First-principles data

We ran r2SCAN, from the Fermi surface on Co₂MnAl (space group Fm3̄m) and found that its average unscreened plasma frequency is 2.24 eV.
We ran r²SCAN on Zr₂TiC₃ (space group P3̄m1) and found that its elongation of the equilibrium crystal shape is 1, its particle flatness (Wulff model) is 1, its proportion of the equilibrium particle surface occupied by the dominant facet type is 100 %, its mean specific surface energy of the Wulff polyhedron is 1.67 J/m^2, its formation energy ΔE_f for a 5 nm crystallite is -0.751 eV per atom and its Wadell sphericity of the Wulff polyhedron is 0.81.
We ran r2SCAN+U on UTa2O7 (space group Imma) and found that its calculated bandgap is 1.95 eV.
When LaNiSn (space group Pnma) is calculated with GGA-PBEsol, the shear elastic modulus is 34 GPa and the Young modulus is 89 GPa.
As measured, ScCrO3 (Pnma) has an ordered moment of 2.7 μB (for Cr, at 1.5 K, by neutron diffraction, on a powder). We ran r²SCAN on scandium chromite (ScCrO₃) (space group R3̄) and found that its maximum local magnetic moment is 2.41 Bohr magnetons, its volume magnetization μ_0M is 0.00 T and its FM stabilisation energy against the most favourable competing order is -20 meV per magnetic atom.
When the (102) facet of NiOs (space group P4/mmm) (spin-restricted) is calculated with r²SCAN, the electron work function is 5.08 eV.
When Ba₁₆Co₁₅CrO₄₈ (space group P1̄) is calculated with r2SCAN+U (remark: the magnetic order is undecided), the maximum local magnetic moment is 1.59 Bohr magnetons, the volume magnetization μ_0M is 0.01 T and the FM stabilisation energy against the most favourable competing order is -8 meV per magnetic atom.
We ran the study of doping limits (r2SCAN+rVV10, against HSE06's band edges) on BaAu₂SnS₄ (space group C222₁) and found that its n-type dopability limit below the conduction-band minimum (CBM) is 0.37 eV.